Within PBE+D3(BJ), an isolated sheet of CdCl2 (R-3m) (2-layer) is found to have an average nearest-neighbor distance ⟨d_NN⟩ of 2.649 angstrom, a thickness d from the bottommost to the topmost atom of 8.812 angstrom and an avg. interlayer spacing of 5.902 angstrom.
Within LDA, bismuth on the manganese site (Bi_Mn) in MnCr2S4 (I41/amd) (1/4 substitution) (remark: doubtful) is found to have a c-axis lattice parameter of 9.872 angstrom.
Mg2Zn (C2/c) was studied in PBE, where its smallest interatomic separation equals 2.919 angstrom.
The (11-20) facet of MgGeN2 (P3m1) (thickness t = 4.8 Å) was studied in HSE06@PBE, where its calculated direct band gap equals 1.964 eV. Experiment gives MgGeN2 (Pna21) a band gap of 4.28 eV (film, optical transmittance).
SiGe3N4O2 (P1) was studied in PBEsol, where its polycrystalline shear wave velocity equals 4.037 km/s and its Θ_D (elastic) equals 559.3 K.
In5P4As (R3m) was studied in PBEsol (remark: doubtful: it includes the strain energy of another functional's geometry), where its E_form equals -0.2 eV per atom.
Within r2SCAN+rVV10, O substituting for F in CaF2 (Fm-3m) (1 in 32) is found to have a calculated widest gap in the density of states around E_F of 6.278 eV and a calculated occupied-unoccupied gap of 0.000 eV. As measured, undoped CaF2 (fluorite, Fm-3m) has a band gap of 12.0 eV.
Within MACE-MPA-0 (machine-learned potential), Y2TaNbO8 (Immm) is found to have an E_form of -3.2 eV per atom.